Within DFT (r2SCAN), Co2FeGa in Fm-3m is found to have an atomic volume of 11.4 Å3/atom. In experiments on it, the volume is 11.80 Å³/atom (diffraction). Within r2SCAN+D4, monoclinic Ge<sub>2</sub>Sb<sub>2</sub>Te<sub>5</sub> in Cm is found to have a total magnetic moment per atom of 0.00 μ_B/atom. Within DFT (r2SCAN), cubic Pb<sub>2</sub>K<sub>2</sub>O<sub>3</sub> in I2<sub>1</sub>3 is found to have an ε<sub>inf</sub> of 4.69, a wavenumber of the softest optical phonon of 56 cm⁻¹ and a maximum zone-center phonon frequency with LO-TO splitting of 618 cm⁻¹. cubic MnLiSb in F-43m was studied in DFT (r2SCAN), where its formation enthalpy equals -0.46 eV/atom. Within DFT (r2SCAN), cubic Zr<sub>4</sub>Ca<sub>3</sub>BaO<sub>12</sub> in Im-3 is found to have a calculated minimum direct band gap of 4.36 eV. rhombohedral TlRb<sub>3</sub>Cl<sub>4</sub> in R-3m was studied in r2SCAN+rVV10, where its mass density equals 3.64 g cm⁻³ and its atomization energy per atom equals 3.26 eV/atom. rhombohedral NbNaO<sub>3</sub> in R3c was studied in r2SCAN+rVV10, where its mass density equals 4.60 g cm⁻³, its ΔE vs. competing phases equals -51 meV/atom and its atomization energy per atom equals 6.07 eV/atom. Measurements on NbNaO3 (lueshite, Pbcm) find a density of 4.575 g/cm³ (X-ray density). Ca3AsN in Pm-3m was studied in DFT (r2SCAN), where its calculated energy band gap equals 1.08 eV. Within hybrid DFT (HSE06), tetragonal LiRbS in P4/nmm is found to have a calculated minimum direct band gap of 3.89 eV, a mass density of 2.92 g cm⁻³ and a ΔE vs. competing phases of -17 meV/atom. matlockite-type BaHCl was studied in DFT (r2SCAN), where its pressure dependence of the mean index of refraction d⟨n⟩/dP equals 14.37 10⁻³ per GPa, its maximum stress-optic coefficient equals 5.56 per TPa, its maximum M<sub>2</sub> (longitudinal acoustic mode) equals 7.40 10⁻¹⁵ s³/kg and its largest Brillouin scattering figure of merit n⁷p²/ρv equals 157.6 10⁻⁹ m² s/kg. Within DFT (r2SCAN), trigonal GaKAsH in P3m1 is found to have an atomic volume of 21.2 Å3/atom. tetragonal WBa<sub>3</sub>O<sub>3</sub>N<sub>2</sub> in I4cm (temperature: 300) was studied in DFT (PBEsol), where its largest principal value of the PBEsol BTE lattice thermal conductivity tensor at 300 K equals 1.11 W/m·K, its smallest principal value of the PBEsol BTE lattice thermal conductivity tensor at 300 K equals 1.08 W/m·K, its max/min anisotropy ratio of κ<sub>lat</sub> at 300 K from Boltzmann transport calculations using the PBEsol functional equals 1.02, its average lattice thermal conductivity of the isotopically pure crystal at 300 K (BTE, PBEsol) equals 1.09 W/m·K, its average fractional linewidth Γ/ω at T = 300 K from the phonon BTE with PBEsol force constants equals 6.9 % and its ratio of off-diagonal to total phonon thermal conductivity at 300 K in a PBEsol BTE calculation equals 38 %. Within r2SCAN+rVV10, 3R-Ta<sub>2</sub>CS<sub>2</sub> in R-3m is found to have a mass density of 9.20 g cm⁻³, a ΔE vs. competing phases of 44 meV/atom, an atomization energy per atom of 7.10 eV/atom and an electronic density of states at the Fermi level N(E<sub>F</sub>) of 0.14 per eV per atom. Within hybrid DFT (HSE06), orthorhombic AlSi<sub>3</sub>C<sub>3</sub>N in C222<sub>1</sub> is found to have a calculated minimum direct band gap of 2.36 eV. SrV2O6 in C2/m was studied in r2SCAN+rVV10, where its wavenumber of the softest optical phonon equals 80 cm⁻¹, its maximum zone-center phonon frequency with LO-TO splitting equals 1045 cm⁻¹ and its total hyperbolic bandwidth equals 654 cm⁻¹. Within r2SCAN+D4, monoclinic BiTe<sub>2</sub>O<sub>5</sub>F in P2<sub>1</sub> is found to have a total magnetic moment per atom of 0.00 μ_B/atom. Within r2SCAN+rVV10, elpasolite NaCs<sub>2</sub>SbCl<sub>6</sub> is found to have a mass density of 3.40 g cm⁻³, a ΔE vs. competing phases of -4 meV/atom and an atomization energy per atom of 3.20 eV/atom. ZrB2O4F2 in Fmm2 was studied in hybrid DFT (HSE06), where its static dielectric constant equals 7.1. rhombohedral AlScCO in R-3m was studied in hybrid DFT (HSE06), where its calculated minimum direct band gap equals 2.45 eV and its mass density equals 3.59 g cm⁻³. Within DFT (PBEsol), trigonal BaSi2 in P-3m1 is found to have a room-temperature resistivity of 26.7 micro-ohm cm. rhombohedral Al<sub>2</sub>YLaO<sub>6</sub> in R32 was studied in hybrid DFT (HSE06), where its calculated energy band gap equals 6.18 eV. Within r2SCAN+rVV10, cubic OsSr<sub>2</sub>H<sub>6</sub> in Fm-3m is found to have a calculated minimum direct band gap of 2.82 eV. Within PBEsol with the coupling to phonons, Tc2Pd4N in P3m1 is found to have an electronic specific heat coefficient γ of 24.74 mJ/(mol K²). MoMgB4 in P6/mmm, #191 was studied in DFT (r2SCAN), where its formation enthalpy equals -0.33 eV/atom. Within DFT (r2SCAN), tetragonal Be<sub>2</sub>CuNi in P4/mmm is found to have an atomic volume of 9.1 Å3/atom. orthorhombic MgGaO<sub>4</sub>B in Pnma was studied in DFT (r2SCAN), where its calculated energy band gap equals 4.13 eV. orthorhombic Cs<sub>2</sub>GeCl<sub>4</sub> in Pnma was studied in hybrid DFT (HSE06), where its calculated energy band gap equals 4.30 eV. Cr3GeC in Cmcm (wavelength: 532, thickness: 10) was studied in DFT (r2SCAN), where its CIELAB yellow-blue coordinate b* equals 3, its metric chroma (C*) equals 3, its integrated solar absorptance A<sub>sol</sub> of an optically flat surface equals 47 %, its T<sub>vis</sub> (daylight, 10 nm thick film) equals 22 %, its spectral bandwidth of optical hyperbolicity equals 0.00 eV and its reflectance difference between polarizations at 532 nm equals 2 points. Sr(ClO2)2 in Amm2 was studied in DFT (r2SCAN), where its ε<sub>inf</sub> equals 2.82, its lowest zone-center optical phonon frequency equals -218 cm⁻¹ and its maximum zone-center phonon frequency with LO-TO splitting equals 898 cm⁻¹. triclinic NiPbF<sub>8</sub> in P-1 was studied in r2SCAN+rVV10, where its formation enthalpy equals -1.85 eV/atom. NbSiAs in P4/nmm was studied in DFT (r2SCAN), where its formation enthalpy equals -0.65 eV/atom. CaAu2 in P6/mmm was studied in DFT (PBEsol), where its mass density equals 11.05 g cm⁻³ and its electronic density of states at the Fermi level N(E<sub>F</sub>) equals 0.32 per eV per atom.